First-principles data

Crystal & Symmetry & System & Functional & Result & experimental value \\
\hline
BeSr$_{3}$N$_{2}$O(110) surface & P4/mmm, No. 123 & 13.2 Å film & BEEF-vdW & IP 3.11 eV & - \\
NiLaO$_{3}$ & R-3c, No. 167 & Al at the Ni position, 1 in 8 & HSEsol & total spin moment per cell 7 Bohr magnetons; largest local magnetic moment (spin contribution) 1.409 Bohr magnetons & - \\
MnRbI$_{3}$ & P6$_{3}$/mmc, No. 194 & Al at the Mn position, 1 in 6 & PET-OMat-S (machine-learned potential) & substitutional energy 0.11 eV & - \\
Cr$_{4}$V$_{5}$(110) surface & I4/mmm, No. 139 & 12.3 Å film & mBEEF & work function Φ 4.83 eV & - \\
AlZn$_{3}$Y$_{4}$ & Pmmm, No. 47 & Ca at the Y position (next to 2 Al and 6 Zn), 1 in 16 & HSE12s & electronic density of states near the Fermi level (within about 0.4 eV) 0.596 states/eV per atom & - \\
Pt$_{4}$Rh$_{4}$V(110) surface & I4/mmm, No. 139 & 17.3 Å film & r2SCAN+SOC & work function Φ 5.15 eV & - \\
CoNb$_{2}$Si$_{2}$ & C2/m, No. 12 & Pt at the Co position, 1 in 6 & r²SCAN & substitutional energy -0.11 eV & - \\
La2Pd5Pt7Sb2 & Fmm2 & - & rSCAN & electronic density of states near the Fermi level (within about 0.4 eV) 0.344 states/eV per atom & - \\
Li$_{2}$O(100) surface & P4$_{2}$/mnm, No. 136 & 10.7 Å film & r²SCAN & theoretical E$_{gap}$ 2.54 eV & bulk Li2O (Fm-3m): band gap = 8.0 eV \\
NaLiBe2As2 & P-3m1 & - & PBEsol & bulk elastic modulus 48 GPa & - \\
ZrNiAl-type AlPdGd & - & - & PBEsol & mean atomic volume 19.6 Å³/atom & - \\
Co2Pt6Ni & Fmmm & (010) surface, 5.6 Å film & PBEsol & electronic density of states near the Fermi level (within about 0.2 eV) 1.207 states/eV per atom; degree of spin polarisation around E$_{F}$ -38.10 %; largest local magnetic moment (spin contribution) 2.069 Bohr magnetons & - \\
BiN$_{9}$ & P-1, No. 2 & C at the N position (site 1 of 9), 1 in 36 & r2SCAN+D3(BJ)-ATM & total spin moment per cell 1 Bohr magnetons; largest local magnetic moment (spin contribution) 0.244 Bohr magnetons & - \\
La$_{2}$SrP(11-20) surface & R3m, No. 160 & 6.1 Å film & r2SCAN+rVV10+SOC & work function Φ 2.63 eV & - \\
Zr$_{4}$ScN$_{4}$ & I4/m, No. 87 & Y at the Sc position, 1 in 4 & MS-B86bl & electronic density of states near the Fermi level (within about 0.4 eV) 0.349 states/eV per atom & - \\
FeN$_{2}$ & Pnnm, No. 58 & - & rVV10 & total magnetic moment per atom 0.03 μB/atom & - \\
Zr$_{8}$CO$_{3}$ & C2/m, No. 12 & - & r2SCAN+SOC & electronic density of states near the Fermi level (within about 0.4 eV) 0.601 states/eV per atom & - \\
Mo2Ru3Ni & P3m1 & (11-20) surface, 6.8 Å film & HSE06 & work function Φ 4.18 eV & - \\
Ga$_{3}$InPAs$_{3}$ & P1, No. 1 & Be at the Ga position (next to 3 As and 1 P), 1 in 12 & HSE06 & theoretical width of the largest electronic gap close to E$_{F}$ 1.103 eV; theoretical ε(lowest unoccupied) − ε(highest occupied) 0.000 eV & - \\
Bi$_{5}$SbS$_{4}$Te$_{5}$ & P1, No. 1 & - & rVV10 & unit cell dimension a 4.300 Å; b lattice parameter 10.32 Å; unit-cell parameter c 11.35 Å & - \\
Mg3PtPd2Ga3 & P-62m & (10-10) surface, 12.0 Å film & r²SCAN & work function Φ 4.01 eV & - \\
Ga3Al3N4As2 & P3m1 & - & r²SCAN & electronic density of states near the Fermi level (within about 0.4 eV) 0.090 states/eV per atom & - \\
Zr$_{2}$Y$_{3}$CaN$_{6}$(100) surface & C2/m, No. 12 & 21.3 Å film & r²SCAN & theoretical E$_{gap}$ 0.00 eV & - \\
RuZr$_{3}$O & - & (110)-oriented film, about 9 Å thick (on the ordered crystal's own axes) & PBEsol & theoretical E$_{gap}$ 0.00 eV & - \\